ZrMn4Cu (F-43m, cubic) by PBEsol+DMFT → computed band gap E_g 0.0 eV
Ba2LaTaO6 (R-3) by r2SCAN → computed band gap E_g 4.2 eV
NbWCN (Pm, monoclinic) by HSE06 → computed band gap E_g 0.0 eV
Pd2InMg (Fm-3m, cubic) by LDA → computed band gap E_g 0.0 eV
AgF3 (R-3c, rhombohedral) by SCAN → computed band gap E_g 0.0 eV
TiSi2-type RuAl2, under biaxial strain of -0.5% in the (100) plane by r²SCAN+SOC → computed band gap E_g 0.2 eV; vs measured: unstrained RuAl2 (Fddd): band gap 0.3 eV (polycrystal, 95% dense, Arrhenius fit of resistivity above 500 K)
Sr2CaO3 (P-3m1, trigonal) by DD-RSH-CAM → computed band gap E_g 6.3 eV
cubic BAs (F-43m), -2% uniaxial strain along [001] by DSH → computed band gap E_g 1.5 eV; vs measured: unstrained BAs (zincblende, F-43m): band gap 1.82 eV
PbSbO2F (P21/m) by r²SCAN+rVV10 → computed band gap E_g 3.2 eV
PtGe2 (Pnnm, orthorhombic), uniaxial strain ∥ [001]: +3.6% by r2SCAN → computed band gap E_g 0.0 eV; vs measured: unstrained PtGe2 (Pnnm): band gap 0 eV (metallic, no gap)
Rb2NaLiZn2O4 (Cm, monoclinic) by PBE0 → computed band gap E_g 4.0 eV
MoSe2 (R-3m, rhombohedral) by r2SCAN → computed band gap E_g 0.0 eV; vs measured: MoSe2 (2H, P63/mmc): band gap 1.1 eV (indirect)